Within MACE-MPA-0 (machine-learned potential), Ni3Ti3GeSi2 [P-6] (remark: without LO-TO splitting) is found to have a top optical phonon of 380 cm⁻¹. Within DFT (PBE), ψ-In2Au3 ((0001) plane strained biaxially by +2.4%) is found to have a density of states within about 0.2 eV of the Fermi level of 0.298 states/eV per atom, an energy relative to the unstrained cell of 10.77 meV/atom and a mean in-plane stress, positive in tension of 3.129 GPa. AuSbS2 [C2/m] was studied in DFT (PBE) (remark: doubtful), where its mean Fermi velocity equals 7.899 10⁵ m/s. Within DFT (PBEsol), PtNiGe [Pm] is found to have a lattice constant a of 6.254 Å, a lattice constant b of 3.478 Å, a lattice constant c of 6.381 Å, a density of 13.31 g/cm³, a mean distance to the nearest neighbour of 2.378 Å and a β of the conventional cell of 118.3 °. Experiment gives SnSSe (alloy, P-3m1) a band gap of 1.59 eV (nanostructure, diffuse reflectance). 1T-SnSSe ((0001) plane strained biaxially by +1%) was studied in HSE06 hybrid DFT, where its calculated band gap equals 1.29 eV. NbP [P-6m2] (constrained to the MoP lattice) was studied in DFT (PBE), where its density of states within about 0.2 eV of the Fermi level equals 0.304 states/eV per atom and its mean Fermi velocity equals 3.519 10⁵ m/s. Within DFT (PBE), InGaP2 [P3m1] (+4.5% biaxial strain in the (0001) plane) (remark: doubtful: the gap is so narrow that the bands may be inverted) is found to have a hole mass (harmonic mean over directions) of 0.288 m_e. ordered Ba0.5Sr0.5Mg2Bi2 [P-3m1] was studied in revPBE (remark: doubtful: it includes the strain energy of another functional's geometry), where its energy of formation equals -0.61 eV per atom. Within DFT (PBE), monoclinic TiO ((001) plane strained biaxially by -1%) (remark: doubtful: the average over energy may be far from the value at the Fermi level itself, and can even change the other way) is found to have a density of states within about 0.2 eV of the Fermi level of 0.340 states/eV per atom. Within rSCAN, CdPbTe2 [P3m1] is found to have an energy of formation of -0.40 eV per atom. ordered Ga0.75Al0.25P0.75Sb0.25 [P3m1] (constrained to the Ga3AlAs3Sb lattice) was studied in MACE-MPA-0 (machine-learned potential), where its elastic constant C44 equals 30.95 GPa, its Poisson's ratio (Hill average) equals 0.210, its longitudinal speed of sound in a polycrystal equals 4.807 km/s, its transverse speed of sound in a polycrystal equals 2.911 km/s and its elastic Debye temperature equals 326.4 K. Within PET-MAD-S 1.6 (machine-learned potential), gamma-TiCu [P4/nmm] (at 3 GPa) (remark: without LO-TO splitting) is found to have a top optical phonon of 313 cm⁻¹. Within DFT (PBE), AlPtMo6 [Pm-3] (remark: doubtful) is found to have a density of states within about 0.2 eV of the Fermi level of 0.605 states/eV per atom. Within DFT (PBEsol), a sheet of As2O3 is found to have a lowest optical phonon at the zone centre (negative if imaginary) of 56.20 cm⁻¹. Within rev-vdW-DF2, ZrSn4S8Se2 [P3m1] is found to have a volume of 23.5 Å³ per atom. Within WC, rock-salt ScSe [Fm-3m] (+1.6% uniaxial strain along [111]) is found to have a density of states within about 0.2 eV of the Fermi level of 0.641 states/eV per atom, a mean Fermi velocity of 6.204 10⁵ m/s, an energy relative to the unstrained cell of 1.234 meV/atom and a uniaxial stress, positive in tension of 1.006 GPa.